Computed values

When Pb2FeTaO6 (P4/mmm) (shear strain of +1.8% between the [110] and [001] directions) is calculated with DFT (PBEsol) (remark: not the ground state), the DOS near E_F (about ±0.2 eV) is 0.307 states/eV per atom, the degree of spin polarisation around E_F is -46.05 %, the maximum local spin moment is 3.255 μB, the strain-induced change in total energy is 0.875 meV per atom and the σ_shear is 1.272 GPa. When unstrained Pb2FeTaO6 (alloy, R3m) is measured, the ordered moment is 3.08 μB (for Fe, 10 K, neutron powder diffraction). We ran PET-OMat-S (machine-learned potential) on NaCl-type LaSb (+2% isotropic strain within the (001) plane) and found that its frequency of the lowest Γ-point optical mode (negative values denote imaginary frequencies) is 90.40 cm-1. When TaNbRu2 (I4/mmm) (10 GPa) is calculated with PET-MAD-S 1.6 (machine-learned potential) (remark: doubtful: it relaxed to a cell whose proportions differ from the given one's by over 8%), the cell volume per atom is 15 Å³ per atom. We ran HSE06 hybrid DFT on Au6CdZrSe6 (R3) (-0.75% isotropic strain within the (0001) plane) and found that its theoretical direct gap E_g,dir is 1.314 eV. When kesterite Cu2ZnSnSe4 (I-4) (+1.5% biaxial strain in the (001) plane) is calculated with PW91, the strain-induced change in total energy is 1.985 meV per atom and the average in-plane stress (tensile positive) is 0.868 GPa. We ran DFT (PBEsol) on Mg4GeSiO8 (P3m1) (+0.75% isotropic strain within the (10-10) plane) and found that its effective mass of electrons is 0.40 m_e. When Pt3Cu3Al2 (R-3m) (with the lattice vectors of Ag3Cu3Al2) is calculated with vdW-DF-cx, the DOS near E_F (about ±0.2 eV) is 0.371 states/eV per atom. We ran DFT (PBEsol) on Zn2SSe (P3m1) (2 GPa) and found that its cell volume per atom is 20 Å³ per atom.